First-principles data

[a test of r2SCAN+U's magnetic order (no splitting calculated)] FeGeVO5 (C2/c) (remark: not an altermagnet): mean altermagnetic splitting in HSE06 = 0.000 eV
[DFT-r2SCAN] rhombohedral ordered Ta1.5Nb1.5Ir11 (R3, rhombohedral): density = 20.30 g/cm³, energy above competing phases = 45 meV/atom, cohesive energy = 7.71 eV/atom, states at Fermi level = 0.60 per eV per atom
[r2SCAN+U] NaFe3O5 (Pnnm): bulk modulus = 133 GPa
[r2SCAN+rVV10] monoclinic O7TaVZr (P2/c, monoclinic): formation energy = -3.1 eV/atom
[DFT-r2SCAN] rhombohedral Ag3Au6Ra2 (R-3c, rhombohedral), spin polarisation off: formation energy = -0.4 eV/atom
[DFT-r2SCAN] tetragonal Al2FeRh (I4/mmm, tetragonal): shear modulus = 94 GPa, Young's modulus = 238 GPa
[DFT-r2SCAN] tetragonal AsB2P (1 0 0) (I-42d, tetragonal): surface energy = 1.8 J/m2
[r2SCAN+rVV10] Ni2Zr(CN2)N2 (R-3m): largest atomic moment = 1.39 μB, magnetisation = 0.00 T, lead of parallel spins over the best other order = -49 meV per magnetic atom
[DFT-HSE06] trigonal Cs2Ga6Ge3Te14 (P-3m1, trigonal): calculated least direct gap = 1.24 eV, calculated band gap with spin-orbit coupling = 0.98 eV
[DFT-r2SCAN] tetragonal AuInSe2 (P42/m, tetragonal): net magnetic moment = 0.0 μB/atom
[r2SCAN+rVV10] YZrAsS5 (P63mc): density = 3.77 g/cm³, energy above competing phases = 138 meV/atom, cohesive energy = 4.97 eV/atom
[r2SCAN+rVV10] rhombohedral BiInTe3 (R-3m, rhombohedral): formation energy = -0.3 eV/atom
[DFT-r2SCAN] La4Zn5P (P21/m): volume = 25 Å³/atom
[r2SCAN+rVV10] VAu5BeSb3 (Cm): largest atomic moment = 2.10 μB, magnetisation = 0.00 T, size of the spin polarisation at Fermi level = 3 %, lead of parallel spins over the best other order = -163 meV per magnetic atom
[DFT-HSE06] cubic B6O13Zn4 (I-43m, cubic): calculated least direct gap = 5.64 eV; vs measured: band gap = 5.82 eV (powder, absorption spectroscopy)
[DFT-r2SCAN] tetragonal Cu3O4Ta (I-42m, tetragonal): net magnetic moment = 0.0 μB/atom